Computed values

Calculations on the (010) Ir1 Si1 Ta1 surface (Pnma, no. 62) (7.6 Å film) with r2SCAN meta-GGA yield an electron work function of 4.92 eV.
Calculations on the (001) ordered Sn0.5Ge0.5 surface (Pmma, no. 51) (6.2 Å film, hydrogen-capped) with DFT (PBE) (remark: doubtful: it includes the strain energy of another functional's geometry) yield a surface energy γ relative to the bulk crystal and gas-phase H2 of 0.806 J m-2.
With DFT (PBE), we obtain for zirconium germanate (ZrGeO4) (Cmmm, no. 65) (remark: doubtful: it includes the strain energy of another functional's geometry) a formation energy from the elements of -2.41 eV/atom.
Calculations on a neutral vacant Li site in Li2 Mg1 Mn3 O8 (R-3m, no. 166) (56-atom cell, from the pure elements) with r2SCAN meta-GGA (remark: doubtful: it includes the strain energy of another functional's geometry) yield an energy of formation of 5.49 eV.
Calculations on a neutral vacant Zn site in As1 Ba1 F1 Zn1 (P4/nmm, no. 129) (32-atom cell) with r2SCAN meta-GGA yield an average nearest-neighbor outward relaxation at the defect site of -0.006 angstrom and a largest atomic shift in the host crystal of 0.096 angstrom.
With DFT (PBE), we obtain for the (110) β-mercury sulfide surface (F-43m, no. 216) (18.7 Å film) a calculated VBM–CBM gap of 0.21 eV. As measured, HgS (F-43m) has an optical gap of 0.54 eV (film, absorption edge from transmission and reflection).
Calculations on Mo replacing Nb in Lu1 Nb1 Se4 (P-6m2, no. 187) (under -1% of biaxial strain in the (0001) plane, 1 in 4) with PBE+D3(BJ) (remark: doubtful) yield a D(E) averaged from about 0.4 eV below to about 0.4 eV above EF of 0.727 states/eV per atom.
Calculations on C3 Ge1 Si3 Sn1 (Pm, no. 6) with rSCAN (remark: doubtful: it includes the strain energy of another functional's geometry) yield a formation energy from the elements of 0.28 eV/atom.
Calculations on Al replacing Ge (next to 2 Se and 1 Te) in a sheet of ordered GeSe0.75Te0.25 (1 in 16) with WC (remark: doubtful) yield a total magnetic moment per cell of 0.499 μ_B and a maximum local spin moment of 0.155 μ_B.
Calculations on S replacing As in ordered AlP0.5As0.5 (R3m, no. 160) (under +1.2% of biaxial strain in the (0001) plane ({111} on the underlying cubic axes), 1 in 7) with SevenNet-0+D3(BJ) (machine-learned potential) yield a substitution energy of -0.93 eV.
With HSE06@PBE, we obtain for the (110) facet of aluminum tantalate (AlTaO4) (I4_1md, no. 109) (6.9 Å film) a calculated VBM–CBM gap of 5.35 eV.
Calculations on Ga replacing Si in Ca1 Ge1 Si1 (Cm, no. 8) (1 in 12) with DFT (PBE) yield a unit-cell edge length a of 6.831 angstrom, a cell length b of 3.944 angstrom, a unit-cell edge length c of 5.730 angstrom, a mean dopant–neighbour distance over the 3 closest atoms of 2.572 angstrom and a volume change per atom of 0.742 %.
With r2SCAN meta-GGA, we obtain for N replacing O in alpha-boron suboxide (12.5% N) a unit-cell edge length a of 5.384 angstrom, a unit-cell edge length c of 12.27 angstrom, a mean dopant–neighbour distance over the 3 closest atoms of 1.478 angstrom and a volume change per atom of 0.224 %.
Calculations on the (110) Ni3 Pt1 surface (C2/m, no. 12) (8.8 Å film) with PET-OMat-S (machine-learned potential) yield an E_surf of 2.24 J m-2.
With DFT (PBE), we obtain for the (11-20) Cd1 Hg1 S1 Te1 surface (R3m, no. 160) (6.7 Å film) an ionization potential (IP) of 5.43 eV.
With PET-OMat-S+D3(BJ) (machine-learned potential), we obtain for Ga4 S1 Se2 Te1 (P3m1, no. 156) a formation energy from the elements of -0.50 eV/atom.
Calculations on the (0001) surface of β-Sn3N4 (P63/m) (5.2 Å film) with HSEsol yield an EA of 5.49 eV.
With DFT (PBE), we obtain for a neutral native Br interstitial in cesium tetrabromoaluminate (CsAlBr4) (Pnma, no. 62) (24-atom cell) a largest atomic shift in the host crystal of 1.301 angstrom.
Calculations on a sheet of BiCl3 with HSE06@PBE yield an ionization potential (IP) of 8.37 eV.
Calculations on Au7 Cs1 Rb3 Sn2 (R3m, no. 160) with PET-OMat-S (machine-learned potential) yield a formation energy from the elements of -0.38 eV/atom.
With DFT (PBE), we obtain for the (100) Co2 Ni1 Si6 surface (Immm, no. 71) (5.7 Å film) a D(E) averaged from about 0.2 eV below to about 0.2 eV above EF of 0.493 states/eV per atom.
Calculations on a neutral O vacancy (site 2 of 4) in K6Si2O7 (P21/c) (30-atom cell, from the pure elements) with MACE-MPA-0+D3(BJ) (machine-learned potential) yield an energy of formation of 6.16 eV.
With rVV10, we obtain for a (110) slab of Co2 Pd1 (about 7 Å thick ({100} on the underlying cubic axes), with Ag for the outermost Pd) a D(E) averaged from about 0.2 eV below to about 0.2 eV above EF of 0.912 states/eV per atom, a spin polarization near EF of -65.32 % and a maximum local spin moment of 1.815 μ_B.
Calculations on a neutral O vacancy (site 3 of 4) in LuScSi2O7 (C2) (33-atom cell) with r2SCAN meta-GGA yield an average nearest-neighbor outward relaxation at the defect site of -0.294 angstrom and a largest atomic shift in the host crystal of 0.307 angstrom.